Computed values

[PBEsol] ThO2 [Fm-3m] (remark: without LO-TO splitting): highest zone-center phonon = 451 cm-1 [expt.: highest zone-centre phonon = 465.7 cm⁻¹ (Raman)]
[PBEsol] rhombohedral barium titanium oxide [R3m], +0.5% uniaxial strain along [11-20]: theoretical band gap = 2.18 eV [expt.: BaTiO3 (P4mm): band gap = 3.2 eV (undoped)]
[PET-MAD-S 1.6 (machine-learned potential)] lutetium nickel borocarbide (LuNi2B2C) [I4/mmm], +1% uniaxial strain along [001]: energy relative to the unstrained cell = 0.711 meV/atom, uniaxial stress, positive in tension = 2.241 GPa
[r2SCAN] ordered InSb0.25P0.75 [P-43m]: theoretical band gap = 0.34 eV
[AM05+SOC] Heusler-type trimanganese silicide, -2.4% uniaxial strain along [001] (remark: doubtful): magnetic moment = 0.29 μB/atom
[PBEsol+SOC] Pd2PtAg [P4/mmm]: volume = 15.1 Å³/atom
[HSE06] Sn2HfSiO8 [Imm2]: theoretical band gap = 3.85 eV
[PBEsol+DMFT] HfVS2Te2 [P-6m2]: largest lasting moment of a d shell in the paramagnet = 0.754 μB, largest instantaneous moment of a d shell = 1.987 μB, mass enhancement of the quasiparticles = 1.673
[PBEsol] CsAlSeS [Ama2], +0.5% uniaxial strain along [001]: theoretical band gap = 3.01 eV
[HSE06] NaNbS3 [R-3]: theoretical smallest direct gap = 2.224 eV, hole mass (harmonic mean over directions) = 0.878 m_e, shear modulus (Hill average) = 15.42 GPa, Young's modulus (Hill average) = 40.65 GPa, elastic constant C11 = 80.89 GPa, elastic constant C12 = 37.97 GPa
[TPSS] Pd3TeS3Se2 [Cm] (remark: doubtful: it includes the strain energy of another functional's geometry): formation energy = -0.18 eV/atom
[r2SCAN+D3(BJ)] 2H-tungsten(IV) selenide, +0.5% uniaxial strain along [11-20]: lattice constant a = 3.301 Å, lattice constant c = 13.06 Å, density = 9.182 g/cm³, mean distance to the nearest neighbour = 2.529 Å, shortest distance from W to its first shell of neighbours = 2.529 Å, longest distance from W to its first shell of neighbours = 2.533 Å [expt.: unstrained WSe2 (hexagonal, P63/mmc): a = 3.29, c = 12.95 Å, density = 9 g/cm³]